{"formula": "Ni2AlFe", "sg": "P4/mmm", "case": "ε_[001] = -1.5%, uniaxial", "xc": "DFT-PBE", "average DOS within approximately ±0.2 eV of the Fermi level [states/eV per atom]": 0.801, "avg. Fermi velocity vF [10⁵ m/s]": 3.114, "spin polarization ratio near the Fermi energy [%]": -52.53, "maximum local spin moment [Bohr magnetons]": 2.770, "energy difference ΔE with respect to the unstrained lattice [meV/atom]": 0.464, "uniaxial stress (tension positive) [GPa]": -0.851}
{"formula": "WAsBr", "sg": "P-6m2", "case": "under 4 GPa", "xc": "rev-vdW-DF2", "average DOS within approximately ±0.2 eV of the Fermi level [states/eV per atom]": 0.731}
{"formula": "CsPbFBr2", "sg": "P4/mmm", "xc": "PBE0@PBE", "theoretical Eg^dir [eV]": 3.037}
{"formula": "CoZnO2", "sg": "P3m1", "case": "-3% (0001) biaxial strain", "xc": "DFT-PBEsol", "remark": "not the ground state; doubtful: the average over energy may be far from the value at the Fermi level itself, and can even change the other way", "average DOS within approximately ±0.2 eV of the Fermi level [states/eV per atom]": 0.578}
{"formula": "Hg2Ni2OF6", "sg": "Fd-3m", "xc": "PBE+U", "formation enthalpy [eV/atom]": -1.91}
{"formula": "V10ZnSn7", "sg": "P-31m", "xc": "DFT-PBE", "unit cell dimension a [Å]": 8.079, "length of lattice vector c [Å]": 5.386}
{"formula": "Ca2HfGeO6", "sg": "P4/mmm", "xc": "CHGNet 0.3.0 (machine-learned potential)", "lowest optical phonon frequency at Γ (imaginary shown as negative) [cm-1]": -185.9}
{"formula": "Pb2HfSnO6", "sg": "Fm-3m", "xc": "DFT-PBE", "ρ [g/cm³]": 9.482, "avg. NN distance rNN [Å]": 2.237, "unit cell dimension a [Å]": 8.271, "mean distance between the hafnium site and the 6 closest atoms [Å]": 2.071}
{"formula": "ZnInAlO4", "sg": "Imma", "xc": "PBEsol+D3(BJ)", "remark": "doubtful", "direction-averaged hole mass mh (harmonic mean) [m0]": 1.774}
{"formula": "CaCd2As2", "sg": "P-3m1", "case": "+3% biaxial strain in the (0001) plane", "xc": "WC", "energy difference ΔE with respect to the unstrained lattice [meV/atom]": 15.92, "direction-averaged in-plane stress σip (positive for tension) [GPa]": 3.337}
{"formula": "MgZn3Se4", "sg": "Cm", "xc": "PBE+D3(BJ)", "remark": "doubtful: it includes the strain energy of another functional's geometry", "formation enthalpy [eV/atom]": -0.78}
{"formula": "Ni4SiGe3", "sg": "Pm", "xc": "DFT (LDA)", "formation enthalpy [eV/atom]": -0.39}
{"formula": "TiWO4", "sg": "Cmmm", "xc": "DFT-PBE", "lowest optical phonon frequency at Γ (imaginary shown as negative) [cm-1]": 148.8}
{"formula": "Cd2SeSO8", "sg": "Amm2", "case": "+1.6% (001) biaxial strain", "xc": "DFT-PBE", "CBM effective mass [m0]": 0.41}
{"formula": "CSi2", "sg": "P-3m1", "xc": "DFT-PBEsol", "compression modulus [GPa]": 140}
{"formula": "Ti5SiN8", "sg": "F-43m", "case": "+2% (001) biaxial strain", "xc": "DFT-r2SCAN", "direction-averaged hole mass mh (harmonic mean) [m0]": 0.675, "energy difference ΔE with respect to the unstrained lattice [meV/atom]": 10.04, "direction-averaged in-plane stress σip (positive for tension) [GPa]": 7.780}
{"formula": "Hf2ZrTiN4", "sg": "Pmm2", "xc": "DFT-PBEsol", "average DOS within approximately ±0.2 eV of the Fermi level [states/eV per atom]": 0.352}
{"formula": "FePtNi6", "sg": "P4/mmm", "case": "ε_[100] = +3%, uniaxial", "xc": "EAM (force field)", "energy difference ΔE with respect to the unstrained lattice [meV/atom]": 3.619, "uniaxial stress (tension positive) [GPa]": 3.546}
{"formula": "WMoS2Se2", "sg": "P3m1", "case": "-2.4% (0001) biaxial strain", "xc": "GLLB-SC", "direction-averaged hole mass mh (harmonic mean) [m0]": 0.818}
{"formula": "GaB3N2P2", "sg": "Imm2", "case": "-0.8% (010) biaxial strain", "xc": "DFT (LDA)", "volume [Å³/atom]": 13.7}
{"formula": "Hf2Ti2NbN5", "sg": "Cm", "case": "ε_[001] = +2%, uniaxial", "xc": "MACE-MPA-0 (machine-learned potential)", "volume [Å³/atom]": 10.9}
{"formula": "rutile NiF2", "sg": "P42/mnm", "observed": "volume = 11.11 Å³/atom (diffraction)", "xc": "SevenNet-l3i5 (machine-learned potential)", "volume [Å³/atom]": 11.5}
{"formula": "Mn2IrPd", "sg": "P4/mmm", "xc": "revPBE", "remark": "not the ground state", "average DOS within approximately ±0.2 eV of the Fermi level [states/eV per atom]": 0.704, "avg. Fermi velocity vF [10⁵ m/s]": 3.178, "spin polarization ratio near the Fermi energy [%]": 48.19, "maximum local spin moment [Bohr magnetons]": 3.740}
{"formula": "LaTeCl", "sg": "P4/nmm", "case": "under uniaxial strain of -3.6% in the [110] direction, other dimensions fixed", "xc": "DFT-PBEsol", "remark": "without LO-TO splitting", "highest phonon wavenumber at q = 0 (without LO–TO splitting) [cm-1]": 271}
{"formula": "cubic PbZrO3", "case": "optimized from Pm-3m input geometry", "xc": "HSE06@PBE", "theoretical bandgap energy [eV]": 3.50}
{"formula": "W4Se5Te3", "sg": "P3m1", "xc": "DFT (LDA)", "theoretical Eg^dir [eV]": 0.749}
{"formula": "L10 NiCu", "xc": "PW91", "avg. Fermi velocity vF [10⁵ m/s]": 2.825}
{"formula": "MgBeSe2", "sg": "R-3m", "xc": "PET-MAD-S 1.6 (machine-learned potential)", "remark": "without LO-TO splitting", "highest phonon wavenumber at q = 0 (without LO–TO splitting) [cm-1]": 426}
{"formula": "TiMo3Al2C2", "sg": "P3m1", "case": "-1% uniaxial strain along [0001]", "xc": "DFT (LDA)", "remark": "doubtful: the k-mesh, or the interpolation on it, may be too coarse", "average DOS within approximately ±0.2 eV of the Fermi level [states/eV per atom]": 0.361}
{"formula": "MnFe3Ge8", "sg": "C222", "case": "ε_[010] = +2%, uniaxial", "xc": "PET-OMat-S (machine-learned potential)", "volume [Å³/atom]": 14.8}
{"formula": "Zr3N4", "sg": "Fd-3m", "observed": "Zr3N4 (cubic Th3P4 type, I-43d): band gap = 1.6 eV (direct; spectroscopy combined with theory, soft X-ray spectroscopy)", "xc": "HSE06@PBE", "theoretical bandgap energy [eV]": 1.76}
{"formula": "zinc-blende AlAs", "case": "-1% (111) biaxial strain", "observed": "unstrained AlAs (F-43m): volume = 22.67 Å³/atom (diffraction)", "xc": "WC", "volume [Å³/atom]": 22.9}